With PET-OMat-S (machine-learned potential), we obtain for Sn2GeSi (space group P3m1, trigonal) a formation energy of 0.1 eV per atom. Measurements on TiRu (Pm-3m) find a formation enthalpy of -154 kJ/mol (by calorimetry). Calculations on B2 TiRu (space group Pm-3m, cubic) with r2SCAN yield a formation energy of -0.9 eV per atom. With MACE-MPA-0+D3(BJ) (machine-learned potential), we obtain for ZnHgS2 (space group Cm, monoclinic) a formation energy of -0.5 eV per atom. Calculations on Bi4S3Se3 (space group Pm, monoclinic) with rVV10 yield a formation energy of -0.4 eV per atom. With MACE-MPA-0 (machine-learned potential), we obtain for Co2VTiSi2 (space group P2_1/m, monoclinic) a formation energy of -0.7 eV per atom. Calculations on Bi2Li9Sb (space group Immm, orthorhombic) with PET-MAD-S 1.6 (machine-learned potential) yield a formation energy of -0.7 eV per atom. Calculations on SnGeSTe (space group R3m, rhombohedral) with PET-OMat-S (machine-learned potential) yield a formation energy of -0.2 eV per atom. Calculations on GeSnO4 (space group Cmmm) with LDA yield a formation energy of -1.9 eV per atom. Calculations on potassium antimony hexafluoride (space group P4_2/mcm, tetragonal) with SCAN (remark: doubtful: it includes the strain energy of another functional's geometry) yield a formation energy of -2.8 eV per atom. As measured, CaSi (Cmcm) has a formation enthalpy of -99.21 kJ/mol (powder, 298 K, Knudsen effusion mass spectrometry and microbalance). With PET-MAD-S 1.6 (machine-learned potential), we obtain for CrB-type calcium monosilicide a formation energy of -0.6 eV per atom. Calculations on SnGeSb4Te8 (space group Cm, monoclinic) with PBE+D3 (remark: doubtful: it includes the strain energy of another functional's geometry) yield a formation energy of -0.1 eV per atom. With SevenNet-l3i5 (machine-learned potential), we obtain for Nb3Co3Ge2Si (space group P-62m) a formation energy of -0.5 eV per atom. With PBE, we obtain for KTlAg6Se4 (space group Cm) a formation energy of -0.3 eV per atom. Calculations on a sheet of Bi4Sb2Te9 (space group C2/m) (1 layer) with PBE+D3(BJ) yield a formation energy of -0.1 eV per atom. Calculations on TaAlTe4 (space group P2/m, monoclinic) with LDA (remark: doubtful: it includes the strain energy of another functional's geometry) yield a formation energy of -0.3 eV per atom. When Al2O3 (R-3c) is measured, the formation enthalpy is -1674.8 kJ/mol (corundum, 298 K). Calculations on α-Al2O3 (space group R-3c) with BLYP (remark: doubtful: it includes the strain energy of another functional's geometry) yield a formation energy of -3.3 eV per atom. With PBEsol, we obtain for a 2D sheet of Nb2PdSe6 a formation energy of -0.7 eV per atom. In the lab, BaZrO3 (Pm-3m) shows a formation enthalpy of -1780 kJ/mol (298 K, Barin's thermochemical tables). With PBEsol, we obtain for barium zirconium oxide (space group Imma, orthorhombic) a formation energy of -3.4 eV per atom. With PBE, we obtain for Pb5SSe4 (space group Immm) a formation energy of -0.6 eV per atom. Calculations on SnGeSeTe (space group R3m, rhombohedral) with r2SCAN (remark: doubtful: it includes the strain energy of another functional's geometry) yield a formation energy of -0.2 eV per atom. Calculations on Ga3InO6 (space group Pc, monoclinic) with PBE yield a formation energy of -1.7 eV per atom. Calculations on NiTiGe (space group Pnma, orthorhombic) with revTPSS (remark: doubtful: it includes the strain energy of another functional's geometry) yield a formation energy of -0.8 eV per atom. With PBE, we obtain for Bi3LaSe4 (space group Pm-3m, cubic) a formation energy of -0.6 eV per atom. Calculations on Nb3TaO8 (space group Pmmm, orthorhombic) with r2SCAN yield a formation energy of -2.8 eV per atom. With LDA, we obtain for Hf3CN2 (space group Immm) (remark: doubtful: it includes the strain energy of another functional's geometry) a formation energy of -2.0 eV per atom. Experiment gives NbS2 (phase not stated) a formation enthalpy of -356 kJ/mol, or -1.23 eV/atom (298.15 K). Calculations on 2H-niobium(IV) sulfide with r2SCAN+D3(BJ) yield a formation energy of -1.3 eV per atom. Calculations on cadmium metastannate (space group C2/m, monoclinic) with PBE (remark: doubtful: it includes the strain energy of another functional's geometry) yield a formation energy of -1.4 eV per atom. As measured, RbO (Immm) has a formation enthalpy of -472 kJ/mol for Rb2O2 (298 K). Calculations on RbO (space group Immm, orthorhombic) with MACE-MPA-0 (machine-learned potential) yield a formation energy of -1.1 eV per atom. With PBEsol, we obtain for SnZn2SiO6 (space group R3, rhombohedral) a formation energy of -1.9 eV per atom. With PBEsol, we obtain for Bi2Sn2Ni3 (space group C2/m, monoclinic) a formation energy of -0.1 eV per atom. Calculations on a sheet of WMoTe4 (space group C2/m) (1 layer) with LDA (remark: doubtful: it includes the strain energy of another functional's geometry) yield a formation energy of -0.1 eV per atom. Calculations on ZrSnS2Se2 (space group Pm) with MACE-MPA-0+D3(BJ) (machine-learned potential) yield a formation energy of -1.0 eV per atom.